* Rb₅KBr₆ (Cm): r²SCAN+D4 formation enthalpy -2.1 eV per atom
* Ga₂GeS (I4̄2d): r²SCAN formation enthalpy -0.4 eV per atom
* PtBiS (P213): LDA (remark: doubtful: it includes the strain energy of another functional's geometry) formation enthalpy -0.4 eV per atom
* BiInRb₂Br₆ (R3): r²SCAN formation enthalpy -1.4 eV per atom
* rock-salt InAs (Fm3̄m): PET-MAD-S 1.6 (machine-learned potential) formation enthalpy -0.1 eV per atom [experiment: InAs (F-43m): formation enthalpy = -58.6 kJ/mol (298 K)]
* Al₄Ir₂Cu (P4/mmm): OFR2 (remark: doubtful: it includes the strain energy of another functional's geometry) formation enthalpy -0.6 eV per atom
* ordered Cr₃Sn₀.₇₅Si₀.₂₅ (Fm3̄): MACE-MPA-0 (machine-learned potential) formation enthalpy 0.2 eV per atom
* Mg₃S₂Se (Cm): LDA (remark: doubtful: it includes the strain energy of another functional's geometry) formation enthalpy -1.4 eV per atom
* In₂Lu₆S₁₁O (P1): r²SCAN formation enthalpy -2.0 eV per atom
* Rb₂AsOF₅ (I4mm): GGA-PBEsol formation enthalpy -2.4 eV per atom
* IrMo₃Zr₂ (P6₃/mmc): GGA-PBEsol formation enthalpy -0.4 eV per atom
* Zr₂Ge (I4/mmm): r²SCAN formation enthalpy -0.8 eV per atom
* orthorhombic PtSi: WC (remark: doubtful: it includes the strain energy of another functional's geometry) formation enthalpy -0.7 eV per atom [experiment: formation enthalpy = -120 kJ/mol (298.15 K)]
* Ti4FeNi (Cmmm): r²SCAN formation enthalpy -0.2 eV per atom
* Y2Al3 (Cmcm): PET-MAD-S 1.6 (machine-learned potential) formation enthalpy -0.5 eV per atom
* chalcopyrite GaAgTe₂: GGA-PBEsol formation enthalpy -0.2 eV per atom [experiment: formation enthalpy = -140.2 kJ/mol, or -0.3633 eV/atom]